formula, symmetry, functional, remark, E_form [eV/atom], expt.
cubic H3INa4, Pm-3m, GGA-PBE, -, -0.28, -
CsRb3F4, Pm-3m, LDA, -, -2.87, -
hexagonal MoN3Ta2, P-6m2, r²SCAN, -, -0.99, -
CaZn2O3, I4/mmm, SCAN, doubtful: it includes the strain energy of another functional's geometry, -2.05, -
trigonal AlCuIr2, P3m1, GGA-PBE, -, -0.13, -
V2CN, P-6m2, optB88-vdW, -, -0.84, -
tetragonal OsO2 (osmium dioxide), P4_2/mnm, GGA-PBE, -, -0.92, "formation enthalpy = -294.7 kJ/mol (298 K, Kubaschewski thermochemical tables)"
cubic Ag2AlSc, Fm-3m, LDA, -, -0.41, -
cubic AgSn2, Fm-3m, GGA-PBEsol, -, 0.00, -
cubic ScV, Pm-3m, GGA-PBE, not the ground state, 0.33, -
Li4Zn3CdAs4, P-43m, GGA-PBEsol, -, -0.49, -
hexagonal N4Nb3V, P-6m2, WC, doubtful: it includes the strain energy of another functional's geometry, -1.55, -